Benchmark for B3 BeSe

Band gap: calculated: HSE03 3.32 eV; mBJ 3.58 eV; GW (G₀W₀@PBEsol) 3.64 eV; DFT-LDA 2.40 eV; GW (G₀W₀@LDA) 3.64 eV; HSE06@PBE 3.44 eV; rSCAN 3.09 eV; GW (G₀W₀@r2SCAN) 3.97 eV; DFT (r2SCAN) 3.13 eV; PBE0 4.17 eV; DFT (PBE) 2.67 eV; GW (G₀W₀@HSE06) 4.15 eV; optB86b-vdW 2.65 eV; GW (G₀W₀@PBE) 3.74 eV | expt.: 4.3 eV (adamantine, 300 K); 4.0 eV; 4.2 eV
Electronic dielectric constant: calculated: HLE16 5.073; DFT-LDA 6.132; PBEsol+D3(BJ) 6.165; DFT (r2SCAN) 5.57; PBE+D4 6.012; r2SCAN shifted to the HSE06 gap 5.56; r2SCAN+D3(BJ) 5.591; r2SCAN+D4 5.583; DFT (PBE) 6.009; hybrid DFT (HSE06) 5.57; PW91 6.022; DFT (PBEsol) 6.12; revPBE+D3(BJ) 6.052; PBE+D3(BJ) 6.042 | expt.: 6.1
Cohesive energy: calculated: AFQMC 4.085 eV/atom; diffusion Monte Carlo on cohesion (with LDA's fixed nodes) 3.96 eV/atom; r2SCAN+rVV10 4.24 eV/atom; AFQMC on cohesion (with the RPA's size correction) 4.09 eV/atom; the RPA on formation and cohesion (on r2SCAN's orbitals) 3.82 eV/atom; DFT (r2SCAN) 4.1 eV/atom; the RPA on formation and cohesion (on PBEsol's orbitals) 3.76 eV/atom | expt.: 725 kJ/mol, or 3.76 eV per atom (heats of formation)
Density: calculated: HSE06+D3 4.46 g/cm³; DFT (PBEsol) 4.317 g/cm³; r2SCAN+rVV10 4.28 g/cm³; r2SCAN+D3(BJ) 4.309 g/cm³; DFT (PBE) 4.21 g/cm³; hybrid DFT (HSE06) 4.28 g/cm³; DFT-LDA 4.424 g/cm³; DFT (r2SCAN) 4.249 g/cm³ | expt.: 4.315 g/cm³ (sphalerite); 4.32 g/cm³ (zincblende, calculated density)
Lattice constant a: calculated: DFT (PBE) 5.178 Å; DFT-LDA 5.082 Å; vdW-DF2 5.267 Å; r2SCAN-L 5.166 Å; r2SCAN0 5.146 Å; DFT (PBEsol) 5.135 Å; hybrid DFT (HSE06) 5.144 Å; AM05 5.145 Å; r2SCAN+D3 5.133 Å; DFT (r2SCAN) 5.167 Å; vdW-DF3-opt2 5.156 Å; PBE0 5.151 Å; revPBE 5.214 Å; PBE+D3 5.109 Å | expt.: 5.139 Å (sphalerite, 298 K); 5.148 Å (zinc blende, 298 K); 5.13 Å (sphalerite)
Direct gap: calculated: GW (G₀W₀@HSE06) 6.11 eV; GW (G₀W₀@PBE) 5.78 eV; LDA (VWN) 4.04 eV; SCAN 5.00 eV; r2SCAN0, on the r2SCAN structure 6.48 eV; DFT-LDA 4.42 eV; PBE0 6.11 eV; GW (G₀W₀@r2SCAN) 6.06 eV; DFT (PBE) 4.23 eV; GW (G₀W₀@PBEsol) 5.77 eV; mBJ 5.63 eV; GW (G₀W₀@LDA) 5.59 eV; hybrid DFT (HSE06) 5.43 eV; DFT (r2SCAN) 5.02 eV | expt.: 5.5 eV (smallest direct gap, zincblende, direct gap at zone centre)